Calculated properties

Calculations on bismuth dioxide (BiO₂) (P4₂/mnm, no. 136) (started as Imma) with DFT-PBEsol yield an energy of formation of -1.05 eV per atom. With DFT-r2SCAN, we obtain for Pt2Ge2TeSe (P21) an energy of formation of -0.52 eV per atom. Calculations on TiNb₅Al₂ (P4̄m2, no. 115) with DFT-r2SCAN yield an energy of formation of -0.23 eV per atom. With PET-OMat-S (machine-learned potential), we obtain for Ga3Sb4BN8 (P3m1) an energy of formation of 0.24 eV per atom. Calculations on BaVI₄ (P2/m, no. 10) with vdW-DF-cx yield an energy of formation of -1.61 eV per atom. Calculations on TiAlTa2O8 (I-4) with DFT-PBEsol yield an energy of formation of -2.92 eV per atom. Calculations on calcium zirconate (CaZrO₃) (I4/mcm, no. 140) with MACE-MPA-0 (machine-learned potential) yield an energy of formation of -3.34 eV per atom. Experimentally, CaZrO3 (Pnma) has a formation enthalpy of -1767 kJ/mol (298 K, Kubaschewski's thermochemical tables). With DFT (LDA), we obtain for MnIrO4 (C2/m) (remark: doubtful: it includes the strain energy of another functional's geometry) an energy of formation of -1.28 eV per atom. With DFT-HSE06, we obtain for CdCoSe2 (P-4m2) (remark: not the ground state; doubtful: it includes the strain energy of another functional's geometry) an energy of formation of -0.52 eV per atom. Calculations on ZrTi₂Se₆ (P3̄1m, no. 162) with r²SCAN+D3(BJ) yield an energy of formation of -1.38 eV per atom. Calculations on BaMn₂Si₂ (I4/mmm, no. 139) with MACE-MPA-0 (machine-learned potential) (remark: doubtful: it relaxed to a cell whose proportions differ from the given one's by over 8%) yield an energy of formation of -0.27 eV per atom. With DFT-PBEsol, we obtain for Sr₄Te₃ (R3̄m, no. 166) an energy of formation of -1.45 eV per atom. With DFT-r2SCAN, we obtain for MgLuCu₂ (Fm3̄m, no. 225) an energy of formation of -0.19 eV per atom. With DFT-HSE06, we obtain for Ir₈Ag (I4/mmm, no. 139) an energy of formation of 0.39 eV per atom. With SevenNet-0 (machine-learned potential), we obtain for Pd₃CuIn₂ (P3m1, no. 156) an energy of formation of -0.14 eV per atom. With DFT-PBEsol, we obtain for Mg₇Pb (P6̄m2, no. 187) an energy of formation of -0.03 eV per atom. With BLYP, we obtain for AgAu₆In₂ (C2/m, no. 12) (remark: doubtful: it includes the strain energy of another functional's geometry) an energy of formation of 0.02 eV per atom. Calculations on NaCaLuH6 (P-6) with PET-OMat-S+D3(BJ) (machine-learned potential) yield an energy of formation of -0.60 eV per atom. With DFT-HSE06, we obtain for SrTaBr7 (P21/m) an energy of formation of -1.43 eV per atom. With DFT-r2SCAN, we obtain for Hf₃Fe (Pnma, no. 62) an energy of formation of 0.01 eV per atom. Calculations on SrMnTeO6 (P312) with r²SCAN+rVV10 yield an energy of formation of -2.11 eV per atom. Calculations on Ti₅Rh₃ (Im3̄m, no. 229) with vdW-DF (remark: doubtful: it includes the strain energy of another functional's geometry) yield an energy of formation of -0.61 eV per atom. Calculations on LuCoAl4 (Cmcm) with DFT-PBEsol yield an energy of formation of -0.49 eV per atom. With DFT-HSE06, we obtain for Ag₁₂Al₅In (P6̄2m, no. 189) an energy of formation of -0.06 eV per atom. With HSE06+D3(BJ), we obtain for CuBiO₂ (P2₁/m, no. 11) (remark: doubtful: it includes the strain energy of another functional's geometry) an energy of formation of -0.86 eV per atom. With DFT-PBEsol, we obtain for chalcopyrite AuInTe₂ an energy of formation of -0.17 eV per atom. With SevenNet-l3i5 (machine-learned potential), we obtain for Fe₃Co₃Ni₂ (Fmmm, no. 69) an energy of formation of -0.07 eV per atom. Calculations on BaBi2HfO6 (R3) with DFT-HSE06 yield an energy of formation of -2.22 eV per atom. With vdW-DF, we obtain for Ba₆CdBiSb (P6̄, no. 174) (remark: doubtful: it includes the strain energy of another functional's geometry) an energy of formation of -0.74 eV per atom. With SevenNet-l3i5 (machine-learned potential), we obtain for Ti3AlN2 (P63/mmc) an energy of formation of -1.43 eV per atom. With MS-PBEl, we obtain for TaIrCoCu (F4̄3m, no. 216) an energy of formation of -0.24 eV per atom. With LAK, we obtain for InGa2BP4 (R3m) (remark: doubtful: it includes the strain energy of another functional's geometry) an energy of formation of -0.25 eV per atom.